DFT results

formula & symmetry & system & method & result & measured \\
\hline
Zr$_2$AgSi & P2/m, No. 10 & - & r2SCAN & enthalpy of formation -0.56 eV per atom & - \\
CaY$_5$Ni$_2$N$_6$ & P4mm, No. 99 & (100) face & PBEsol & surface formation energy 1.07 J m-2 & - \\
La3Y2Si5 & C2/c & - & r2SCAN & maximum local magnetic moment 0.07 μB; μ_0M_s 0.01 T; magnitude of the spin polarization at the Fermi level 8 %; E(lowest non-FM order) − E(FM) 8 meV per magnetic atom & - \\
Co$_2$BeGe & P-6m2, No. 187 & (11-21) face & r2SCAN & surface formation energy 0.99 J m-2 & - \\
lithium metaborate & Pna2$_1$, No. 33 & - & PBE0 & calculated E$_g$ (direct) 11.18 eV; ρ$_{calc}$ 2.89 g/cm3; decomposition energy (negative if stable) -23 meV per atom & LiBO2 (P21/c): optical gap 7.56 eV (vacuum-UV transmission cutoff), density 2.18 g/cm³ \\
BaGdO & I4/mmm, No. 139 & - & r2SCAN & enthalpy of formation -2.00 eV per atom & - \\
Ge$_3$O$_5$ & P2$_1$/c, No. 14 & - & r2SCAN & enthalpy of formation -1.54 eV per atom & - \\
zirconium dicarbonate & P2$_1$/c, No. 14 & - & r²SCAN+rVV10 & calculated VBM–CBM gap 3.76 eV & - \\
CaMnTiN$_3$ & C2/m, No. 12 & - & r2SCAN & enthalpy of formation -1.29 eV per atom & - \\
Sc$_4$Ti$_2$CO$_3$N$_2$ & P-3m1, No. 164 & - & r2SCAN & net magnetization 0.00 Bohr magnetons per atom & - \\
distrontium nitride & R-3m, No. 166 & - & r²SCAN+rVV10 & G 11 GPa; tensile modulus 30 GPa & - \\
Bi$_2$CdSe$_4$ & R-3m, No. 166 & - & r²SCAN+rVV10 & enthalpy of formation -0.52 eV per atom & - \\
Ca3Zn2S5 & Pnma & (301) surface & r2SCAN & surface formation energy 0.90 J m-2 & - \\
CoInIrS$_4$ & Imma, No. 74 & - & r²SCAN+rVV10 & ρ$_{calc}$ 6.40 g/cm3; decomposition energy (negative if stable) 43 meV per atom; cohesive energy 4.50 eV per atom; N(E$_F$) 0.05 per eV per atom & - \\
In2VAsSe6 & P21/m & - & r²SCAN+rVV10 & enthalpy of formation -0.55 eV per atom & - \\
SmBiMoO$_5$ & P-1, No. 2 & - & r²SCAN+rVV10 & cell volume per atom 13.6 Å³ per atom & - \\